Computed values

Crystal; Space group; experimental value; Method; Remark; Computed VBM–CBM gap [eV]
monoclinic Pd(SeO3)2; P21/c, #14; -; r2SCAN+rVV10; -; 1.70
monoclinic Bi2GeTeO8; P2/c, #13; -; HSE06; -; 4.16
tetragonal LiIn2AsTe2; P-4m2, #115; -; r2SCAN+rVV10; -; 0.95
ZrP2; P4/nmm; -; r²SCAN; -; 0.00
Bi6Ti4O17; P1; -; HSE06; -; 3.64
triclinic ReSeS; P-1, #2; ReSeS (alloy, P-1): optical gap = 1.39 eV (exciton peak in optical absorption); r2SCAN+rVV10; -; 1.15
Nd28C2O41; P-1; -; HSE06; 4f levels left out; 5.05
defect chalcopyrite CdAl2Te4; -; -; GW (G₀W₀@r2SCAN); -; 3.01
rhombohedral Ba3Ge2O4; R-3m, #166; -; G0W0 with spin-orbit coupling; -; 0.74
tetragonal LaYbAsTe; P4/mmm, #123; -; r2SCAN+rVV10; -; 0.00
monoclinic ZnSc3GaAl2O10; P21/c, #14; -; HSE06; -; 4.78
cubic LiIrAl2; Fm-3m, #225; -; HSE06; -; 0.00